{"formula": "Sr₃Cd₂P₄", "sg": "C2/m", "xc": "DFT-LDA", "cell volume per atom [Å^3/atom]": 23.2}
{"formula": "NaBe₄As₂P", "sg": "C2/m", "xc": "SevenNet-0 (machine-learned potential)", "cell volume per atom [Å^3/atom]": 15.2}
{"formula": "TiPt₂Al₄", "sg": "R3̄m", "xc": "GGA-PBEsol", "cell volume per atom [Å^3/atom]": 15.6}
{"formula": "CsGeBr₃", "sg": "P4/mmm", "xc": "PBEsol+D3", "cell volume per atom [Å^3/atom]": 32.9}
{"formula": "cubic SrNbO₃", "case": "P = 15 GPa", "xc": "MACE-MPA-0 (machine-learned potential)", "cell volume per atom [Å^3/atom]": 12.7, "measured": "SrNbO3 (Pnma) at ambient pressure: volume 13.07 Å³/atom (diffraction)"}
{"formula": "CClN", "sg": "R3m", "xc": "rVV10", "cell volume per atom [Å^3/atom]": 19.1, "measured": "CClN (Pmmn): volume 21.63 Å³/atom (diffraction)"}
{"formula": "BaCoGa₆", "sg": "P4/mmm", "case": "P = 10 GPa", "xc": "r2SCAN meta-GGA", "cell volume per atom [Å^3/atom]": 17.2}
{"formula": "TaCo", "sg": "Pmma", "xc": "GGA-PBEsol", "cell volume per atom [Å^3/atom]": 13.7}
{"formula": "BaAu₃Ni₂", "sg": "P6/mmm", "xc": "AM05", "cell volume per atom [Å^3/atom]": 18.5}
{"formula": "downeyite (SeO₂)", "xc": "r²SCAN+D3(BJ)", "cell volume per atom [Å^3/atom]": 14.5, "measured": "volume 14.58 Å³/atom (139 K, diffraction)"}
{"formula": "TaNi", "sg": "Pnma", "xc": "r2SCAN meta-GGA", "cell volume per atom [Å^3/atom]": 14.3}
{"formula": "CaCN₂", "sg": "P6₃/mmc", "xc": "GGA-PBEsol", "cell volume per atom [Å^3/atom]": 14.3, "measured": "CaCN2 (R-3m): volume 14.54 Å³/atom (diffraction)"}